Simulation summary

crystal	symmetry	theory	volume [Å³/atom]	experiment
rhombohedral KIO3	R3m	DFT (PBE)	19.1	KIO3 (P1): volume 17.76 Å³/atom (diffraction)
Zn2Mo3O8	P63mc	HSE06 hybrid DFT	10.9	volume 11.03 Å³/atom (293 K, diffraction)
Ce3Ga3Ge2O10S3	P-62c	LAK	16.1	-
fluorite ThO₂	-	HSE06 hybrid DFT	14.5	volume 14.63 Å³/atom (diffraction)
AlB2-type ScB₂	P6/mmm	DFT-LDA	9.6	volume 10.08 Å³/atom (diffraction)
LiOH	P4/nmm	SCAN	8.7	volume 9.08 Å³/atom (diffraction)
CdSnP₂ chalcopyrite	-	optB86b-vdW	25.6	-
A15 Nb₃Au	-	optB86b-vdW	17.6	volume 17.73 Å³/atom (diffraction)